DFT results

IrZn(111) (space group Pm$\bar{3}$m) was studied in DFT (r2SCAN), where its γ$_{surf}$ equals 2.15 J m⁻².
Within r2SCAN+rVV10, half-Heusler LuPdSb(100) is found to have a γ$_{surf}$ of 1.41 J m⁻².
RbCaAs (space group P4/nmm) was studied in r2SCAN+rVV10, where its volume per atom equals 34.4 Å^3/atom.
Within DFT (r2SCAN), PtB$_2$S$_2$ (space group P2$_1$/c) is found to have a volume per atom of 12.8 Å^3/atom.
NaCl-type potassium iodide was studied in r2SCAN+rVV10, where its volume per atom equals 43.0 Å^3/atom. Experimentally, it has a volume of 44.09 Å³/atom (diffraction).
Within HSE (32% exact exchange), the Se impurity in Al$_{34}$Ga$_{14}$N$_{48}$ strained by −2% is found to have an E − E(unstrained binaries) of 52 meV per cation.
a SnS–SnSe alloy (10% SnSe) with lithium and germanium doping levels of 10^18.55 and 10^20.7 cm⁻³, respectively, grown at 400 °C (anion share 1, hydrogen pressure 10^−1.5 bar) and post-annealed at 400 °C was studied in our DFT code (r2SCAN) (remark: hydrogen from H2 or its compound with the anion, whichever gives it the lower chemical potential), where its log10 of the free hole concentration p in cm⁻³ equals 19.79, its log₁₀ solid solubility (cm⁻³) equals 20.02 and its chemical-potential supersaturation equals -0.0342 eV.
Li$_7$BiO$_2$ (space group Fd$\bar{3}$m) was studied in DFT (r2SCAN), where its calculated energy gap equals 2.33 eV.
Mo2O5Cl2 (space group P-1) was studied in r2SCAN+D4, where its density equals 3.67 g cm⁻³ and its decomposition energy (negative if stable) equals 37 meV per atom.
CaAgSi(011) (space group Imm2) was studied in DFT (r2SCAN), where its γ$_{surf}$ equals 0.77 J m⁻².
The (110) surface of PoO2 (space group Fm-3m) was studied in r2SCAN+rVV10 (remark: perhaps lowered by a distortion), where its γ$_{surf}$ equals 0.81 J m⁻².
MgBe$_{15}$S$_{16}$ (space group I$\bar{4}$3m) was studied in DFT (r2SCAN), where its volume per atom equals 14.9 Å^3/atom.
CsBaInTe$_3$ (space group Cmcm) (compare: mixture) was studied in DFT (LDA), where its calculated Kohn–Sham gap in the local-density approximation (LDA) equals 0.64 eV.
aluminum vanadate (AlVO$_4$) (space group R32) was studied in hybrid DFT (HSE06), where its calculated E$_g$^dir equals 4.34 eV.
Within r2SCAN+rVV10, against HSE06's band edges, a sodium-for-cadmium substitution (Na$_\text{Cd}$) in thallium cadmium triiodide (TlCdI$_3$) (space group Pnma) is found to have a deepest defect energy level (above the VBM or below the CBM, whichever is closer) of 0.46 eV, a donor energy level below the bottom of the conduction band of 2.82 eV and an acceptor ionization energy ΔE$_A$ from the valence band edge of 0.46 eV.
Within r2SCAN+rVV10 with independent particles and HSE06's gap, Cs$_3$MgBrCl$_4$ (space group I4/mcm) (gap: HSE06, wavelength: 589, thickness: 500) is found to have a variation of the optical absorption onset with polarisation of 0.01 eV, an α at λ = 589 nm of 0.00 per μm, a theoretical maximum solar cell efficiency for a film 500 nm thick of 0.0 %, an electronic contribution to the relative permittivity at the independent-particle level of 2.68 and a ν$_d$ of 46.3.
Hg$_7$P$_4$Cl$_6$ (space group Pa$\bar{3}$) was studied in r2SCAN+rVV10, where its magnetization M equals 0.00 μ_B/atom.
Within DFT (r2SCAN), CaAuSn(110) (space group F$\bar{4}$3m) is found to have a γ$_{surf}$ of 0.77 J m⁻².
PbAc$_2$I$_2$ (space group R$\bar{3}$m) was studied in vdW-DF3-opt2, where its density equals 6.98 g cm⁻³.
Within r2SCAN-D4, Mg-MOF-74 with Mn substituted at 2 of the six metal sites and Cl on the linker rings is found to have a host–guest binding energy for PH$_3$ of 73.2 kJ/mol, a density of 1.24 g cm⁻³, a largest included sphere D$_i$ of 9.93 angstrom and a restricting pore diameter of 8.5 angstrom.
Within DFT (r2SCAN), BaThB$_2$C$_2$ (space group C2/m) is found to have a volume per atom of 18.2 Å^3/atom.
Sr2FeSnO6 (space group P4/mmm) was studied in r2SCAN+U (remark: the magnetic order is undecided), where its largest atomic magnetic moment equals 3.47 Bohr magnetons, its saturation magnetization equals 0.00 T, its spin polarization ratio at the Fermi energy (absolute value) equals 0.0 % and its magnetic energy difference ΔE = E$_{other}$ − E$_{FM}$ (lowest-energy other order) equals -3 meV per magnetic atom.
scheelite calcium tungstate was studied in r2SCAN, averaged at 300 K, where its avg. m$_h$* equals 3.17 m_0.
Within VASP (mBJ), 0.95 µm of AlSb, doped to 1e15 cm⁻³ (remark: an upper limit) is found to have a log10 tunnel current at BV of -20 A/cm².
In2O3: In2O3 with 3 O removed, in charge state +2, structure 6ba295 was studied in DFT (r2SCAN), where its energy relative to the starting structure equals 0.07 eV.
The (101) surface of ZrCuSn (space group Pnma) was studied in RPBE, where its RPBE adsorption energy of C equals 1.39 eV.
Within r2SCAN+D4, YBi$_3$O$_4$Cl$_4$ (space group Pmm2) is found to have a magnetization M of 0.00 μ_B/atom.
Within band-to-band tunnelling in the simulated diode, from HSE06-matched PBE bands, a 1.4-micron InP layer with 1.5E16/cm³ doping is found to have a log10 tunnel current at BV of -11.4 A/cm².
ITW SiO$_2$ (0 NH linkages) was studied in our DFT code (PBE-D4), where its elastic modulus under isotropic strain equals 12.1 GPa, its low-frequency dielectric constant equals 3.41 and its density equals 1.87 g cm⁻³.
Within DFT-PBEsol, a 6 µm zinc-blende BN layer doped at 1×10¹⁶ cm⁻³ is found to have a ΔE$_f$ relative to the binaries of 0.0 meV per atom.
Within r2SCAN+rVV10, CoBrCl (space group Pmm2) is found to have a largest atomic magnetic moment of 2.43 Bohr magnetons, a saturation magnetization of 0.00 T and a magnetic energy difference ΔE = E$_{other}$ − E$_{FM}$ (lowest-energy other order) of -46.8 meV per magnetic atom.
gallium-doped germanium grown at 600 °C with a dopant concentration of 10^20.12 cm⁻³ was studied in HSE (25% exact exchange in Si, 33% in Ge) defect energies in mass action (remark: an upper limit), where its base-10 logarithm of the compensating charge per cubic centimeter equals 12.